At the DD-RSH-CAM level, a substitutional arsenic impurity at the antimony site (next to 3 Al and 1 Ga) in orthorhombic ordered Ga0.25Al0.75Sb in Pmm2, #25 (1 in every 16 substituted) shows a computed largest eigenvalue gap in the neighborhood of the Fermi level of 1.380 eV and a computed energy of the lowest unoccupied state relative to the highest occupied state of 1.380 eV.
According to rVV10, a substitutional tin impurity at the hafnium site in monoclinic HfTe3 (hafnium tritelluride) in P2_1/m, #11 (Sn doping level: 8.33%) has an average DOS within approximately ±0.4 eV of the Fermi level of 0.410 states/eV per atom.
According to DFT-PBEsol, a (001)-oriented film of MoPt2 (roughly 12 Å in thickness, outermost Pt sites occupied by Ni) has a nearest-neighbor distance averaged over all atoms of 2.602 Å, a thickness t measured between outermost atomic centres of 10.53 Å and a substituent–host nearest-neighbor distance in the film of 2.493 Å.
At the LC-ωPBE level, tetragonal Cd2GeTe4 in I-42m, #121 shows a computed band-gap energy of 6.24 eV.
At the vdW-DF3-opt1 level, the (010) face of orthorhombic Hf2Nb2CN2 in Imm2, #44 (d_slab = 11.1 Å) (remark: doubtful: it includes the strain energy of another functional's geometry) shows a surface energy of 1.99 J/m^2.
At the DFT-HSE06 level, orthorhombic V2WCr3 in Cmmm, #65 shows a computed band-gap energy of 0.00 eV.
According to rVV10, a neutral missing tellurium atom in trigonal SnTe2 (tin ditelluride) in P-3m1, #164 (supercell of 27 atoms) (remark: doubtful) has an average DOS within approximately ±0.4 eV of the Fermi level of 0.585 states/eV per atom.
At the SevenNet-l3i5 (machine-learned potential) level, monoclinic La4Se3SO4 in Cm, #8 shows a volume of 20.7 Å^3/atom.
According to DFT-PBEsol, the (001) surface of MgZn3O4 in C2/m (11.1 Å film) has a computed Eg (direct) of 1.561 eV. In experiments on Mg0.25Zn0.75O (alloy, wurtzite, P63mc), the band gap is 3.8 eV (film, 300 K, optical absorption).
According to r2SCAN+D4, a sheet of GaCl in C2/m (1 layer) has a hole effective mass (harmonic mean over directions) of 0.118 mₑ.
According to PET-OMat-S (machine-learned potential), the (100) face of tetragonal CaPd2PAs in I4mm, #107 (d_slab = 6.3 Å) has a surface energy of 0.76 J/m^2.
At the DFT (LDA) level, a neutral scandium antisite on the selenium site in tetragonal ordered ScSe0.8S0.2 in I4/m, #87 (supercell of 30 atoms) shows an average DOS within approximately ±0.4 eV of the Fermi level of 0.662 states/eV per atom.
According to DFT-r2SCAN, a substitutional zinc impurity at the boron site in monoclinic Li3ScB2O6 in P2_1/c, #14 (1 in every 8 substituted) has a computed largest eigenvalue gap in the neighborhood of the Fermi level of 4.675 eV and a computed energy of the lowest unoccupied state relative to the highest occupied state of 0.561 eV.
According to r2SCAN+rVV10, a substitutional indium impurity at the nickel site (site 2 of 2) in α-nickel(II) molybdate in C2/m, #12 (1 in every 4 substituted) has an energy of substitution of 0.23 eV.
According to DD-RSH-CAM, Ag4Cu4Ti2SeS7 in Cm (middle pair) has a computed largest eigenvalue gap in the neighborhood of the Fermi level of 2.916 eV and a computed energy of the lowest unoccupied state relative to the highest occupied state of 2.916 eV.
According to DFT-HSE06, a neutral Sn vacancy (site 3 of 3) in Sr2Mg3GaSn4 in P-4m2 (30-atom cell) has an average DOS within approximately ±0.4 eV of the Fermi level of 0.313 states/eV per atom.
At the DFT-PBEsol level, a neutral Sn vacancy (site 1 of 2) in Ag15InSn4 in P4/mmm (40-atom cell) (remark: doubtful) shows an average DOS within approximately ±0.4 eV of the Fermi level of 0.322 states/eV per atom.
At the HSE06+D3(BJ) level, NbMoWSe6 in Cm (remark: doubtful: it includes the strain energy of another functional's geometry) shows an E_f of -0.76 eV atom⁻¹.
According to DFT-r2SCAN, monoclinic ordered GaP0.2As0.6Sb0.2 in Cm, #8 has a volume of 23.3 Å^3/atom.
According to r2SCAN0, a neutral chromium antisite on the manganese site in cubic MnCr2Se4 in Fd-3m, #227 (supercell of 28 atoms) has a computed largest eigenvalue gap in the neighborhood of the Fermi level of 0.732 eV, a computed energy of the lowest unoccupied state relative to the highest occupied state of 0.000 eV, a total spin magnetic moment of the cell of 43 μ_B and a maximum site-projected spin moment of 4.494 μ_B.
At the DFT-HSE06 level, tetragonal K2MnCl4Br2 in I4/mmm, #139 shows a volume of 28.3 Å^3/atom.
According to r2SCAN+D3(BJ)-ATM, the (101) face of tetragonal ScV2Ga4 in I4/mmm, #139 (d_slab = 8.0 Å) has an average DOS within approximately ±0.2 eV of the Fermi level of 0.847 states/eV per atom.
At the DFT-r2SCAN level, a neutral Ga-on-Rh antisite (14-fold site) in Sc2Rh5GaB2 in P4/mbm (40-atom cell, from the pure elements) shows a formation energy of 2.24 eV.
According to DFT-r2SCAN, La2Pd4BiSb3 in P-4m2 has a lattice constant a of 4.680 Å and a cell length c of 10.71 Å.